Q: What does DFT-PBE give for face-centered cubic barium?
A: The mean density of states in a window of roughly ±0.2 eV centred on EF is 1.678 states/eV per atom, the avg. Fermi velocity vF is 2.381 10⁵ m/s, the orientationally averaged unscreened plasma frequency is 2.401 eV and the directionally averaged resistivity–mean free path product is 26.02 10⁻¹⁶ Ω m².

Task: estimate the DFT (LDA) result for LiAlS2 (lithium aluminum disulfide) (space group #156).
Answer: Hill-averaged shear modulus GH 18.96 GPa, Young's modulus (Voigt–Reuss–Hill average) 50.33 GPa, single-crystal elastic constant C11 90.26 GPa, single-crystal elastic constant C12 43.92 GPa and single-crystal elastic constant C13 27.66 GPa

Q: What does PBEsol+D3(BJ) give for a 2D form of Sb2Te3 (antimony telluride) (biaxial in-plane strain ε = +6%)?
A: The VBM depth below vacuum is 5.35 eV.

Task: estimate the WC result for L10 AuCu (space group #123) (P = 3 GPa).
Answer: volume 14.0 Å3/atom
When AuCu (P4/mmm) at ambient pressure is measured, the volume is 14.39 Å³/atom (diffraction).

Q: What does GFN1-xTB (tight binding) give for wurtzite GaAs (space group P63mc) (-3% biaxial strain in the (0001) plane)?
A: The lowest ω_opt(Γ) (< 0 if imaginary) is 43.63 1/cm.

Q: What does mBJ give for BaTiO3 (barium titanate) (space group #38)?
A: The calculated minimum direct energy gap is 3.356 eV.
In experiments on BaTiO3 (tetragonal, P4mm), the smallest direct gap is 3.05 eV (single crystal, 298 K, from k^2 extrapolation, optical absorption edge).

Task: estimate the DFT-PBE result for ordered In0.2Ga0.8N (space group #160).
Answer: mh* (harmonic average over directions) 0.346 m_e

Q: What does DFT-PBEsol give for a 2D form of MoSeTe (remark: without LO-TO splitting)?
A: The highest optical phonon frequency at Γ is 327 1/cm.

Task: estimate the DFT-PBE result for Ge2Pd6Si (space group #174).
Answer: volume 15.2 Å3/atom

Q: What does DFT-HSE06 give for CuKO (space group #216) (same cell size and shape as KNaO)?
A: The calculated minimum direct energy gap is 0.730 eV.

Q: What does DFT-PBEsol give for ordered Hf0.5Zr0.5SiO4 (space group #21) (same cell size and shape as HfZrTi2O8) (remark: doubtful)?
A: The electron effective mass m* is 1.32 m_e.

Task: estimate the MACE-MPA-0 (machine-learned potential) result for CdMnSeTe (space group #119) (remark: not the ground state; without LO-TO splitting).
Answer: highest optical phonon frequency at Γ 190 1/cm

Task: estimate the PET-OMAD-S (machine-learned potential) result for rock-salt VC (space group Fm-3m).
Answer: volume 8.7 Å3/atom
Experiment gives it a volume of 9.14 Å³/atom (diffraction).

Task: estimate the EAM (force field) result for AuCoFe2 (space group #123) ((110) biaxial strain, ε = -1.5%).
Answer: volume 12.2 Å3/atom

Task: estimate the HSE06@PBE result for O6SnSr2Zr (space group #83) ((110) biaxial strain, ε∥ = +1%, ε⊥ = 0).
Answer: calculated band gap 4.99 eV

Q: What does DFT (LDA) give for MnCo (space group P-6m2)?
A: The formation energy is -0.08 eV per atom.